DFT results

tetragonal Cs4RbCuO2Te (space group P4/mmm) (+1.12% shear, axes [110] and [001]) was studied in GW (G0W0 from r2SCAN), where its computed band gap equals 1.71 eV.

Y2Pt2Au (space group Immm) was studied in WC, where its computed band gap equals 0.00 eV.

Within CAM-B3LYP, orthorhombic NiCuC4N4 (space group Cmcm) is found to have a computed band gap of 7.07 eV. Experimentally, it has a band gap of 2.7 eV (powder, diffuse reflectance edge).

tetragonal YPt5Te (space group P4/mmm) was studied in WC, where its computed band gap equals 0.00 eV.

Within DFT-HSE06, rhombohedral Y2SbTe (space group R3m) is found to have a computed band gap of 0.00 eV.

monoclinic SrCa5Sb3At3 (space group Cm) (at 6 GPa) was studied in DD-r2SCANH+SOC, where its computed band gap equals 1.45 eV.

Within DFT-HSE06, Sr4Au (space group P2/m) is found to have a computed band gap of 0.00 eV.

monoclinic CoAsO4 (space group C2/m) (+1.2% biaxial strain parallel to (100)) was studied in HSE06+D3(BJ), where its computed band gap equals 4.17 eV.

Within r2SCAN50, triclinic BiS2 (bismuth disulfide) (space group P-1) is found to have a computed band gap of 3.75 eV. In the lab, BiS2 (monoclinic high-pressure phase, C2/m) shows a band gap of 1.1 eV (powder, UV-Vis-NIR spectroscopy).

orthorhombic Al2HfN (space group Immm) was studied in DFT-PBEsol, where its computed band gap equals 0.00 eV.

trigonal TiHfAu (space group P-3m1) was studied in DFT-HSE06, where its computed band gap equals 0.00 eV.

Within DFT-HSE06, monoclinic ZnCdHg3STe4 (space group Cm) is found to have a computed band gap of 0.45 eV.